Calculated properties

LDA+U gives barium metatitanate (P4mm, No. 99) (biaxially strained by -2.4% in the (001) plane) a calculated largest Eg near the Fermi energy of 2.120 eV and a calculated electronic gap between occupied and empty levels of 2.120 eV. Measurements on unstrained BaTiO3 (perovskite, P4mm) find a band gap of 3.3 eV (approximate).
r2SCAN+rVV10 predicts that In₂GaAs₃ (Cm, No. 8) has a calculated largest Eg near the Fermi energy of 0.206 eV and a calculated electronic gap between occupied and empty levels of 0.206 eV.
HSE06@PBE gives a neutral native oxygen interstitial (Oᵢ) in ordered Ge₀.₂₅Si₀.₇₅O₂ (P2/m, No. 10) (48-site supercell) a calculated largest Eg near the Fermi energy of 5.318 eV and a calculated electronic gap between occupied and empty levels of 5.318 eV.
LAK gives NaYS2 (R-3m) a calculated largest Eg near the Fermi energy of 2.967 eV and a calculated electronic gap between occupied and empty levels of 2.967 eV. Experiment gives NaYS2 (R-3m) a band gap of 4.01 eV (doped, band edge in photoluminescence excitation).
HSE06@PBE predicts that a neutral vacant oxygen site (Va_O) (site 2 of 4) in ordered Mg₀.₇₅Zn₀.₂₅O (Pm, No. 6) (32-site supercell) has a calculated largest Eg near the Fermi energy of 3.149 eV and a calculated electronic gap between occupied and empty levels of 3.149 eV.
PBEsol predicts that Sc₄AlInN₆ (C2/m, No. 12) has a calculated largest Eg near the Fermi energy of 0.887 eV and a calculated electronic gap between occupied and empty levels of 0.887 eV.
LDA predicts that an indium dopant on a gallium site (In_Ga) (site 2 of 3) in ordered Ga₀.₅Al₀.₅Sb (Pm, No. 6) (site fraction 1/6) has a calculated largest Eg near the Fermi energy of 0.312 eV and a calculated electronic gap between occupied and empty levels of 0.312 eV.
PBE+D3(BJ) predicts that a tantalum dopant on a molybdenum site (Ta_Mo) (site 3 of 3) in ordered W₀.₂₅Mo₀.₇₅S₂ (Pmm2, No. 25) (site fraction 1/6) has a calculated largest Eg near the Fermi energy of 0.619 eV and a calculated electronic gap between occupied and empty levels of 0.000 eV.
rSCAN predicts that a neutral vacant silicon site (Va_Si) in willemite-II trisilicon tetranitride (I-43d, No. 220) (28-site supercell) has a calculated largest Eg near the Fermi energy of 3.441 eV and a calculated electronic gap between occupied and empty levels of 0.403 eV. Experimentally, undoped Si3N4 (amorphous) has a band gap of 5.0 eV (approximate value).
PBEsol predicts that Nb substituting for Ti (6-fold site) in NaBiTi2O6 (R3) (12.5% Nb) has a calculated largest Eg near the Fermi energy of 2.527 eV and a calculated electronic gap between occupied and empty levels of 0.000 eV. Measurements on undoped Bi0.5Na0.5TiO3 (rhombohedral perovskite, R3c) find a band gap of 3.07 eV (powder, UV-vis absorption).
PBE+D3(BJ) gives ScB₃N₄ (Imm2, No. 44) a calculated largest Eg near the Fermi energy of 0.789 eV and a calculated electronic gap between occupied and empty levels of 0.330 eV.
PBE gives ordered YSc₁.₅Al₀.₅N₃ (C2/m, No. 12) a calculated largest Eg near the Fermi energy of 0.242 eV and a calculated electronic gap between occupied and empty levels of 0.242 eV.
r2SCAN predicts that a tellurium dopant on a chlorine site (Te_Cl) in orthorhombic calcium dichloride (Pnnm, No. 58) (site fraction 1/16) has a calculated largest Eg near the Fermi energy of 3.011 eV and a calculated electronic gap between occupied and empty levels of 1.149 eV. In the lab, undoped CaCl2 (Pnnm) shows a band gap of 10.5 eV (single crystal, XPS and quantum yield).
SCAN gives ordered Ga₀.₅Al₀.₅N (Pmn2₁, No. 31) a calculated largest Eg near the Fermi energy of 3.371 eV and a calculated electronic gap between occupied and empty levels of 3.371 eV.
vdW-DF-cx predicts that CsNbWO₆ (Imma, No. 74) has a calculated largest Eg near the Fermi energy of 2.721 eV and a calculated electronic gap between occupied and empty levels of 2.721 eV. As measured, CsNbWO6 (alloy, Fd-3m) has a band gap of 3.5 eV (diffuse reflectance).
r2SCAN predicts that a neutral germanium-on-carbon antisite defect (Ge_C) (next to 1 Ge and 3 Si) in ordered Ge₀.₅Si₀.₅C (R3m, No. 160) (28-site supercell) has a calculated largest Eg near the Fermi energy of 1.559 eV and a calculated electronic gap between occupied and empty levels of 1.559 eV.
HSE06 gives a neutral P vacancy in Al5PAs4 (R3m) (40-atom cell) a calculated largest Eg near the Fermi energy of 0.469 eV and a calculated electronic gap between occupied and empty levels of 0.000 eV.
PBE0@PBE gives a neutral native palladium interstitial (Pdᵢ) in LiPdO₆Cl (P312, No. 149) (27-site supercell) a calculated largest Eg near the Fermi energy of 2.334 eV and a calculated electronic gap between occupied and empty levels of 2.334 eV.
HSEsol gives InScZnO4 (R3m) a calculated largest Eg near the Fermi energy of 3.557 eV and a calculated electronic gap between occupied and empty levels of 3.557 eV.
BLYP gives a neutral native yttrium interstitial (Yᵢ) in ordered YSc₀.₅In₀.₅N₂ (I4/mmm, No. 139) (32-site supercell) a calculated largest Eg near the Fermi energy of 0.395 eV and a calculated electronic gap between occupied and empty levels of 0.000 eV.
r2SCAN predicts that B substituting for Si in Ge2Si (P21/m) (1 in 8) has a calculated largest Eg near the Fermi energy of 0.257 eV and a calculated electronic gap between occupied and empty levels of 0.000 eV.
HSE06@PBE predicts that a neutral O vacancy (next to 1 Ga) in InGa2AlO6 (Cm) (30-atom cell) has a calculated largest Eg near the Fermi energy of 3.098 eV and a calculated electronic gap between occupied and empty levels of 3.098 eV.
PBE0 predicts that a neutral Li vacancy in Li2O (Fm-3m) (48-atom cell) has a calculated largest Eg near the Fermi energy of 6.668 eV, a calculated electronic gap between occupied and empty levels of 0.000 eV, a net spin magnetic moment per cell of 1 μ_B and a maximum site-projected spin moment of 0.102 μ_B. Experimentally, undoped Li2O (Fm-3m) has a band gap of 8.0 eV (single crystal).
PBE predicts that a tin dopant on a tantalum site (Sn_Ta) in ordered LiTa₀.₅Nb₀.₅O₃ (R-3, No. 148) (site fraction 1/4) has a calculated largest Eg near the Fermi energy of 2.730 eV and a calculated electronic gap between occupied and empty levels of 0.000 eV.
WC predicts that a neutral vacant aluminum site (Va_Al) (next to 4 As) in Al₆As₄SbP (C222, No. 21) (24-site supercell) has a calculated largest Eg near the Fermi energy of 0.718 eV and a calculated electronic gap between occupied and empty levels of 0.000 eV.
PBEsol predicts that a neutral S vacancy (site 2 of 5) in Cd2Zn3S5 (Cm) (30-atom cell) has a calculated largest Eg near the Fermi energy of 1.345 eV and a calculated electronic gap between occupied and empty levels of 1.345 eV.
HSE06 predicts that CdO (Fm-3m) has a calculated largest Eg near the Fermi energy of 0.902 eV and a calculated electronic gap between occupied and empty levels of 0.902 eV. In experiments on it, the band gap is 0.8 eV.
HSE06@PBE predicts that a neutral aluminum-on-gallium antisite defect (Al_Ga) in ordered Al₀.₇₅Ga₀.₂₅N (Pm-3m, No. 221) (32-site supercell) has a calculated largest Eg near the Fermi energy of 3.671 eV and a calculated electronic gap between occupied and empty levels of 3.671 eV. Measurements on Al0.75Ga0.25N (alloy, wurtzite, P63mc) find a band gap of 5.25 eV (film, 300 K, deep-UV photoluminescence).
PBE0 gives a neutral vacant nitrogen site (Va_N) in trigermanium tetranitride (I-43d, No. 220) (28-site supercell) a calculated largest Eg near the Fermi energy of 2.032 eV and a calculated electronic gap between occupied and empty levels of 0.000 eV.
PBEsol predicts that a neutral As interstitial in cubic BAs (F-43m) (32-atom cell) (remark: doubtful: the moment doesn't fit the electron count, so bands are partly filled on this k-mesh) has a calculated largest Eg near the Fermi energy of 0.261 eV and a calculated electronic gap between occupied and empty levels of 0.000 eV. Experimentally, undoped BAs (zincblende, F-43m) has a band gap of 1.82 eV.
PBEsol predicts that an indium dopant on a gallium site (In_Ga) (site 3 of 4) in ordered Ga₀.₆₂₅Al₀.₃₇₅N (Cm, No. 8) (site fraction 1/10) has a calculated largest Eg near the Fermi energy of 2.390 eV and a calculated electronic gap between occupied and empty levels of 2.390 eV.
mBJ predicts that KLiTe (P4/nmm, No. 129) (biaxially strained by +1.5% in the (001) plane) has a calculated largest Eg near the Fermi energy of 3.967 eV and a calculated electronic gap between occupied and empty levels of 3.967 eV.